{"formula": "Pt2TiMg", "sg": "P4/mmm", "xc": "r²SCAN", "orientation-averaged ρλ product [10⁻¹⁶ Ω m²]": 13.89, "basal-plane resistivity scaling figure of merit (ρ_0λ) [10⁻¹⁶ Ω m²]": 16.11, "ρ_0λ along c [10⁻¹⁶ Ω m²]": 10.89}
{"formula": "BaSr3SSe3", "sg": "Pmmm", "xc": "r²SCAN", "harmonic average of the effective mass of holes over crystal directions [mₑ]": 0.509, "highest Γ-point phonon frequency of the simulation cell [1/cm]": 196.3, "ΔE_mix vs. Pmmm Ba4SSe3 and Pmmm Sr4SSe3 [meV per atom]": 16.90}
{"formula": "SnHgCs2Se4", "sg": "I-4", "xc": "HSE", "lowest optical phonon frequency at Γ (imaginary shown as negative) [1/cm]": 16.13}
{"formula": "TaPt8", "sg": "I4/mmm", "xc": "SevenNet-0 (machine-learned potential)", "volume per atom [Å³/atom]": 15.9}
{"formula": "CuLaO2", "sg": "P63/mmc", "case": "biaxially strained by +1% in the (0001) plane", "xc": "PET-MAD-S 1.6 (machine-learned potential)", "E_strain [meV per atom]": 1.754, "avg. in-plane stress (+ = tension) [GPa]": 1.562}
{"formula": "HfPdZn2", "sg": "F-43m", "xc": "HSE", "lowest optical phonon frequency at Γ (imaginary shown as negative) [1/cm]": 121.3}
{"formula": "Ga6PdLa", "sg": "P4/mmm", "xc": "HSE", "remark": "doubtful: it includes the strain energy of another functional's geometry", "enthalpy of formation [eV per atom]": -0.62}
{"formula": "Ta2TiHfGe2", "sg": "I4mm", "xc": "GGA-PBEsol", "density of states within about 0.4 eV of the Fermi energy [states/eV per atom]": 0.546}
{"formula": "TlK2Cl3", "sg": "Immm", "case": "biaxially strained by +0.5% in the (100) plane", "xc": "r²SCAN", "remark": "without LO-TO splitting", "ω_max(Γ) [1/cm]": 145}
{"formula": "PbAg2MgSe4", "sg": "I-42m", "xc": "MACE-MPA-0 (machine-learned potential)", "enthalpy of formation [eV per atom]": -0.40}
{"formula": "SrAu2Zn2", "sg": "Fmmm", "xc": "r²SCAN", "density of states within about 0.4 eV of the Fermi energy [states/eV per atom]": 0.402}
{"formula": "SnZn2AuCa", "sg": "I4mm", "xc": "HSE", "computed band gap E_g [eV]": 0.00}
{"formula": "ScPtCd", "sg": "I4mm", "xc": "r²SCAN", "enthalpy of formation [eV per atom]": -0.86}
{"formula": "AgNi4", "sg": "C2/m", "xc": "SevenNet-0 (machine-learned potential)", "volume per atom [Å³/atom]": 12.2}
{"formula": "Bi2Sr4O", "sg": "I4mm", "xc": "SevenNet-l3i5 (machine-learned potential)", "enthalpy of formation [eV per atom]": -1.48}
{"formula": "cubic perovskite cesium magnesium chloride", "case": "at 4 GPa", "xc": "DFT-LDA", "computed minimum direct energy gap [eV]": 4.136, "lab value": "CsMgCl3 (P63/mmc) at ambient pressure: band gap = 8.5 eV"}